Calculated properties

Y3Ge6N11 (P4bm), +1.5% biaxial strain in the (001) plane, other dimensions held by PBEsol => mean in-plane stress (negative in compression) 3.164 GPa
CdHgS2 (P-4m2) by r2SCAN => CBM effective mass 0.07 m0
anatase-type O2Sn by PBE => static dielectric constant 10.0; vs measured: O2Sn (P42/mnm): static permittivity = 9 (ceramic)
L12 Ir3Ta by PBE => calculated density 20.84 g/cm^3, average nearest-neighbor distance 2.774 Å, unit-cell parameter a 3.923 Å, ⟨dNN⟩ (Ir site, 12-fold coordination) 2.774 Å; vs measured: density = 20.6 g/cm³ (approximate), a = 3.886 Å (diffraction)
CGe2Si2Sn (P3m1), under biaxial strain of +2% in the (0001) plane by LDA => strain-induced change in total energy 10.40 meV per atom, mean in-plane stress (negative in compression) 4.290 GPa
Al2AsSb (R3m) by PBE => volume per atom 26.7 A^3/atom
AlInSb2 (P-4m2), strained +1.5% in shear between [001] and [110] by PBE => hole effective mass (harmonic mean over directions) 0.105 m0, strain-induced change in total energy 0.719 meV per atom, shear stress σs 0.456 GPa
CeGeNi4 (Cmmm) by PBE (remark: doubtful) => density of states within about 0.2 eV of the Fermi energy 1.144 states/eV per atom
S4SiSn (C2) by LDA => volume per atom 25.0 A^3/atom
B1 GaN by PBE+D3 => volume per atom 9.5 A^3/atom; vs measured: GaN (P63mc): volume = 11.52 Å³/atom (diffraction)
AlGaN2 (R3m), strained +4.5% in shear between [11-20] and [1-100] by PBEsol => average nearest-neighbor distance 1.899 Å, shortest N–neighbor distance in the first coordination shell 1.888 Å, longest N bond length in the first coordination shell 1.956 Å
Cl3Ge2N3Zn2 (R3) by PBEsol+D3 => CBM effective mass 0.21 m0